Simulation summary

GGA-PBEsol gives a 2D sheet of Al4Ga2TeSe5 an a-axis length of 3.797 Å, a length of lattice vector b of 10.01 Å, an average nearest-neighbor distance of 2.471 Å, a thickness excluding van der Waals radii of 5.128 Å and a mean Al–neighbor distance (4 nearest neighbors) of 2.508 Å. In the lab, GaTe (C2/m) shows a band gap of 1.67 eV (nanostructure, 4 layers, room-temperature photoluminescence peak). GLLB-SC gives a 2D sheet of ε-gallium telluride (P-6m2) (1 layer) a calculated energy gap of 2.36 eV. PET-OMat-S (machine-learned potential) gives the (100) face of D022 VPt3 (I4/mmm) (5.8 Å film) a surface formation energy of 2.24 J m⁻². GGA-PBE predicts that the (001) surface of CaWO4 (I41/a) (8.6 Å film) has a surface formation energy of 0.41 J m⁻². AM05 predicts that the (10-10) face of wurtzite aluminum phosphide (P63mc) (6.7 Å film) has a valence band maximum below the vacuum level of 5.55 eV. HSE predicts that a tin dopant on a germanium site (SnGe) in triclinic ScGaGeSiO7 (P1) (1 in 4) has a calculated maximum bandgap in the neighbourhood of the Fermi energy of 5.254 eV and a calculated HOMO-LUMO gap of 5.254 eV. Experimentally, K2WBr6 (phase not stated) has a formation enthalpy of -1085 kJ/mol (single crystal, 298 K). SevenNet-l3i5 (machine-learned potential) gives K2WBr6 (Fm-3m) an E_form of -1.15 eV/atom. GGA-PBEsol gives a nitrogen dopant on an oxygen site (NO) (next to 2 Al and 2 Y) in rhombohedral YAlO3 (yttrium orthoaluminate) (R32) (16.7% N) a total spin moment ms of the cell of 1 μB and a maximum local spin moment of 0.526 μB. GGA-PBE gives the (10-10) surface of ScAlN2 (R-3m) (4.4 Å film) a surface formation energy of 2.53 J m⁻². PET-OMat-S (machine-learned potential) gives TaNb3PN3 (Pm) a mean atomic volume of 12.3 Å³ per atom. optB86b-vdW gives Cu2Sb (P4/nmm) a density of states within about 0.4 eV of the Fermi energy of 0.300 states/eV per atom. GGA-PBEsol gives a phosphorus dopant on a sulfur site (PS) in B1 cadmium sulfide (1 in 16) an a-axis length of 5.394 Å, a doped-site bond distance d_avg, averaged over the 6 nearest neighbours of 2.667 Å and a volume change per atom of 0.173 %. GGA-PBEsol gives TaNbP2 (Pc) a minimum nearest-neighbour distance of 2.512 Å. GGA-PBEsol gives the (010) face of orthorhombic TaW3 (Cmmm) (4.5 Å film) a surface formation energy of 3.31 J m⁻². optB86b-vdW gives the (110) face of B2 PdIn (13.8 Å film) a density of states within about 0.2 eV of the Fermi energy of 0.424 states/eV per atom. GGA-PBE gives hexagonal AuCuSn2 (P-6m2) (remark: without LO-TO splitting) an ω_max(Γ) of 213 1/cm. r2SCAN+D3(BJ)-ATM predicts that the (010) surface of Y2ScInN4 (C2/m) (5.0 Å film) has an electron affinity (EA) of 3.05 eV. GGA-PBE gives tetragonal InGaSb2 (P-4m2) an a-axis length of 4.544 Å and a lattice constant c of 19.32 Å. GGA-PBE gives the (11-20) surface of BeZnSe2 (P3m1) (7.7 Å film) a calculated energy gap of 2.66 eV. GGA-PBEsol predicts that a germanium dopant on an aluminum site (GeAl) (site 1 of 3) in rhombohedral InAl3O6 (R3) (1 in 12) has an a-axis length of 5.007 Å, a lattice constant c of 13.40 Å and a volume change per atom of 1.667 %. rSCAN gives Bi substituting for As (next to 3 Ga and 1 In) in InGa4P2As3 (R3m) (16.7% Bi) a calculated HOMO-LUMO gap of 0.016 eV. r²SCAN gives a (10-10) film of AuS (about 10 Å thick) an E_vac − EF of 5.78 eV. GGA-PBE predicts that the (100) surface of orthorhombic ZnSb (Pbca) (9.4 Å film) has an electron affinity (EA) of 3.95 eV. GGA-PBEsol predicts that the (11-20) face of rhombohedral TiTaC (R3m) (7.7 Å film) has a surface formation energy of 3.48 J m⁻².